First-principles data

Within WC, Ti2FeIr in Fm-3m is found to have a total magnetic moment per atom of 0.19 μB per atom.
Within OFR2, Ni3PtFe2 in P4/mmm is found to have a total magnetic moment per atom of 1.26 μB per atom.
Ni3Pt4Mn in I4/mmm was studied in vdW-DF2, where its total magnetic moment per atom equals 0.63 μB per atom.
Mo2MnMgO8 in P-1 (2/2 SL) was studied in SCAN+rVV10 (remark: not the ground state), where its total magnetic moment per atom equals 0.42 μB per atom.
NiFeGe2 in P6/mmm (2/2 SL) was studied in optB86b-vdW, where its total magnetic moment per atom equals 0.32 μB per atom.
Cs2MoI6 in P-3m1 was studied in r²SCAN, where its total magnetic moment per atom equals 0.22 μB per atom.
Within optB88-vdW, VNbSe4 in R3m (1/1 SL) is found to have a total magnetic moment per atom of 0.13 μB per atom.
Au2NiFe in P4mm was studied in PBEsol+SOC, where its total magnetic moment per atom equals 0.84 μB per atom.
Within PBEsol, Pd6CoZn in P-6m2 (1/1 SL) is found to have a total magnetic moment per atom of 0.39 μB per atom.
Within HSE06, Ga2Np in P6/mmm is found to have a total magnetic moment per atom of 1.48 μB per atom.
Within v2-sregTM, InTiMg4 in Amm2 is found to have a total magnetic moment per atom of 0.26 μB per atom.
NbRuSrBaO6 in F-43m (1/1 SL) was studied in OFR2, where its total magnetic moment per atom equals 0.10 μB per atom.
Within HSE12, Co3Pt in P4/mmm is found to have a total magnetic moment per atom of 1.66 μB per atom.
Mn10FeCo in Cmmm (2 + 2 superlattice) was studied in PBEsol (remark: doubtful), where its total magnetic moment per atom equals 0.02 μB per atom.
When GaCoRhMn (alloy, Fm-3m) is measured, the saturation moment per atom is 0.8475 μB (5 K, SQUID magnetometry). Within PBEsol, GaCoRhMn in F-43m is found to have a total magnetic moment per atom of 1.02 μB per atom.
NaLiTiCrSe4 in P2 (2 + 2 superlattice) was studied in r²SCAN, where its total magnetic moment per atom equals 0.50 μB per atom.
Pt2FeW in P4/mmm was studied in AM05, where its total magnetic moment per atom equals 0.83 μB per atom.
Within r²SCAN, AuAgTi2 in P2/m (4/4 SL) is found to have a total magnetic moment per atom of 0.62 μB per atom.
Experiment gives UPS (P4/nmm) a saturation moment per atom of 0.3433 μB (single crystal, 20 K, vibrating-sample magnetometry). Within HSE06, UPS in P4/nmm is found to have a total magnetic moment per atom of 0.69 μB per atom.
CdMnSe2 in P-6m2 (2/2 SL) was studied in HSE06 (remark: not the ground state), where its total magnetic moment per atom equals 1.25 μB per atom.
GaNiPt2 in I4/mmm was studied in r²SCAN, where its total magnetic moment per atom equals 0.23 μB per atom.
PtPdCoFe3 in P2/m (1/1 SL) was studied in vdW-DF2, where its total magnetic moment per atom equals 1.73 μB per atom.
Within PBEsol, Gd4BiSbO4 in Pmmn (2 + 2 superlattice) is found to have a total magnetic moment per atom of 2.78 μB per atom.
CoOs3Sc2 in R-3m was studied in BEEF-vdW, where its total magnetic moment per atom equals 0.12 μB per atom.
Experiment gives FeCoRuGe (F-43m) a saturation moment per atom of 1.25 μB (5 K, isothermal magnetisation). Within TM, FeCoRuGe in R-3m (2 + 2 superlattice) is found to have a total magnetic moment per atom of 1.24 μB per atom.
In4CuNiCo2 in Pmm2 was studied in r²SCAN, where its total magnetic moment per atom equals 0.25 μB per atom.
ZnFe2Si in P4/mmm was studied in PBEsol+SOC, where its total magnetic moment per atom equals 0.34 μB per atom.
MoVHf8 in P2/m (1/1 SL) was studied in HSE06, where its total magnetic moment per atom equals 0.23 μB per atom.
Within HSE06, Bi2EuSrBa in P2/m (1/1 SL) is found to have a total magnetic moment per atom of 1.40 μB per atom.
Mn2Co4SiGe in P4/mmm (1 + 1 superlattice) was studied in HSE06, where its total magnetic moment per atom equals 1.28 μB per atom.
CoNi3S4 in P-43m was studied in r²SCAN+rVV10, where its total magnetic moment per atom equals 0.17 μB per atom.
ordered Ta2Mo0.5W0.5Fe in P4/mmm (1/1 SL) was studied in WC, where its total magnetic moment per atom equals 0.15 μB per atom.